rock-salt NaF (Fm3̄m), at 3 GPa
functional: PBEsol
cell volume per atom: 11.8 Å3/atom
observed: NaF (Fm-3m) at ambient pressure: volume = 12.49 Å³/atom (341 K, diffraction)

tetragonal Ni₂LaP₂ (I4/mmm), on the lattice of CaNi2P2
functional: PBEsol
c-axis resistivity–mean free path product: 12.04 10⁻¹⁶ Ω m²

fluorite-type PtGa2 (Fm-3m)
functional: PBEsol
mean density of states in a window of roughly ±0.2 eV centred on E_F: 0.377 states/eV per atom
mean Fermi velocity ⟨v_F⟩: 10.58 10⁵ m/s
Drude ħω_p (rms average over x, y and z): 8.263 eV
bulk resistivity × MFP, directional mean: 8.078 10⁻¹⁶ Ω m²

WMoGe2Si2 (P4/mmm)
functional: r²SCAN
E_form: -0.17 eV atom⁻¹

L12 Ni₃Ge
functional: r²SCAN
remark: doubtful
bulk resistivity at room temperature: 38.4 uOhm cm

tetragonal MgCd₂S₃ (I4̄m2)
functional: HSE06@PBE
theoretical bandgap energy: 2.69 eV

half-Heusler RuTaSb
functional: PET-OMAD-S (machine-learned potential)
shear modulus (VRH average): 57.88 GPa
Hill Young's modulus E_H: 157.8 GPa
elastic constant C11: 266.9 GPa
elastic constant C12: 154.0 GPa
elastic constant C44: 58.84 GPa
Poisson's ratio (Voigt–Reuss–Hill average): 0.363

LiI (Fm-3m)
functional: SevenNet-0 (machine-learned potential)
cell volume per atom: 27.3 Å3/atom
observed: volume = 27.00 Å³/atom (diffraction)

L12 AuCu3 (Pm-3m), at 4 GPa
functional: PBEsol
theoretical bandgap energy: 0.00 eV
observed: AuCu3 (Pm-3m) at ambient pressure: band gap = 0 eV (a metal, no gap)

O3-RhNaO₂, +3% biaxial strain in the (0001) plane
functional: PET-MAD-S 1.6 (machine-learned potential)
cell volume per atom: 10.9 Å3/atom
observed: unstrained RhNaO2 (R-3m): volume = 10.75 Å³/atom (diffraction)

tetragonal TiNbN₂ (P4/nmm)
functional: PET-MAD-S 1.6 (machine-learned potential)
cell volume per atom: 10.2 Å3/atom

hexagonal Sn₅Ba (P6/mmm)
functional: PBEsol
c-axis resistivity–mean free path product: 13.95 10⁻¹⁶ Ω m²